Sr2FeNbO6 (space group P4/mmm), on the lattice of Ba2FeNbO6 | HSE03 | largest spin moment on one atom: 4.247 μB
ZrTiI8 (space group C2) | PBE+D3(BJ) | energy of formation: -1.2 eV per atom
InBAsSb (space group R3m) | DFT-PBE | energy of formation: 0.2 eV per atom
B1 magnesium sulfide, +1% (001) biaxial strain | DFT (LDA) (remark: without LO-TO splitting) | top optical phonon: 269 cm⁻¹ [measured: unstrained MgS (Fm-3m): highest zone-centre phonon 240 cm⁻¹ (infrared spectroscopy)]
SnSi5C6 (space group P3m1) | DFT (LDA) | lattice constant a: 3.143 Å | lattice constant c: 15.52 Å | density: 4.142 g/cm³ | mean distance to the nearest neighbour: 1.890 Å
BiInO3 (space group Pnma) | DFT-PBE | lattice constant a: 6.095 Å | lattice constant b: 8.219 Å | lattice constant c: 5.679 Å | density: 8.681 g/cm³ | mean distance to the nearest neighbour: 2.213 Å | shortest distance from Bi to its first shell of neighbours: 2.222 Å [measured: a = 5.955, b = 8.386, c = 5.602 Å (diffraction, on the paper's own axes)]
MoAlGe (space group P3212), +2.4% biaxial strain in the (0001) plane, other dimensions held | DFT-PBEsol | density of states within about 0.2 eV of the Fermi level: 0.596 states/eV per atom | energy relative to the unstrained cell: 20.07 meV/atom | mean in-plane stress, positive in tension: 8.608 GPa
γ-titanium aluminide | DFT-PBEsol | elastic constant C13: 91.68 GPa | elastic constant C33: 176.1 GPa | elastic constant C44: 120.8 GPa | Poisson's ratio (Hill average): 0.250 | longitudinal speed of sound in a polycrystal: 7.417 km/s | transverse speed of sound in a polycrystal: 4.280 km/s [measured: TiAl (γ, P4/mmm): Poisson's ratio 0.238]
Sn2SSe (space group R-3m) | DFT-PBE | density: 5.508 g/cm³ | mean distance to the nearest neighbour: 2.953 Å | lattice constant a: 4.206 Å | lattice constant c: 20.57 Å | mean distance from the Sn site to its 6 nearest neighbours: 2.973 Å
Sn3SiC4 (space group P-43m), -1.2% biaxial strain in the (001) plane | PET-OMat-S (machine-learned potential) | volume: 14 Å³ per atom
cubic barium titanate | DFT-PBEsol | shear modulus (Hill average): 116.9 GPa | Young's modulus (Hill average): 288.4 GPa | elastic constant C11: 319.3 GPa | elastic constant C12: 110.4 GPa | elastic constant C44: 126.1 GPa [measured: Young's modulus 120 GPa (cubic, ceramic, above Tc), C11 214 GPa (cubic), C12 140 GPa (cubic), C44 119 GPa (cubic); BaTiO3 (P4mm): shear modulus 37 GPa (298 K)]
PdAuIn4Sb4 (space group C222) | DFT-PBE | density of states within about 0.2 eV of the Fermi level: 0.458 states/eV per atom
Ba2BiTaO6 (space group Fm-3m) | DFT (LDA) | computed smallest direct gap: 2.551 eV [measured: Ba2BiTaO6 (R-3): band gap 3.2 eV (film, 40 nm, optical absorption)]
CdMnSe2 (space group C2/m), -0.5% (010) biaxial strain | DFT-PBE | largest spin moment on one atom: 4.572 μB
MoAg (space group P4/mmm) | DFT-PBEsol (remark: without LO-TO splitting) | top optical phonon: 212 cm⁻¹
B2NP (space group Amm2), at 2 GPa | GFN1-xTB (tight binding) | computed smallest direct gap: 1.209 eV
α-lead(II) oxide (space group P4/nmm) | HSE06@PBE | computed band gap: 2.0 eV [measured: band gap 1.8 eV (tetragonal alpha-PbO (litharge), single crystal, reflectivity)]
Sr2ZrTiO6 (space group P4mm) | DFT (LDA) | lowest optical phonon at the zone centre (negative if imaginary): -55.96 cm⁻¹ | mean electronic relative permittivity: 5.179 | long-wavelength refractive index (mean over directions): 2.276 | birefringence (extraordinary less ordinary index): -0.066
CdZn4Se5 (space group I-4m2), +1.2% biaxial strain in the (001) plane | DFT-PBE | lattice constant a: 4.161 Å | lattice constant c: 28.87 Å | density: 5.108 g/cm³ | mean distance to the nearest neighbour: 2.516 Å | shortest distance from Cd to its first shell of neighbours: 2.664 Å | longest distance from Cd to its first shell of neighbours: 2.664 Å
SnSb2S2Te2, sheet, isotropic in-plane strain of +2% | HSE06@PBE (remark: doubtful) | electron affinity: 4.9 eV
Lu4Ni7Ge6 (space group Im-3m) | DFT-PBE | volume: 16 Å³ per atom
double perovskite MgLa2TiO6, under uniaxial strain of +3% in the [100] direction | DFT-PBE | longest distance from O to its first shell of neighbours: 2.129 Å | mean transverse strain: -0.879 %
YCd2Ge2 (space group P-3m1) | DFT-PBE | density of states within about 0.2 eV of the Fermi level: 0.360 states/eV per atom | Drude plasma energy (mean over directions): 4.862 eV | Drude plasma energy (in the basal plane): 4.647 eV | Drude plasma energy (along c): 5.265 eV | resistivity times mean free path, ρλ (mean over directions): 16.93 10⁻¹⁶ Ω m² | resistivity times mean free path, ρλ (in the basal plane): 17.83 10⁻¹⁶ Ω m²
Ba2RuCrO6 (space group I4/mmm) | DFT-r2SCAN | largest spin moment on one atom: 2.700 μB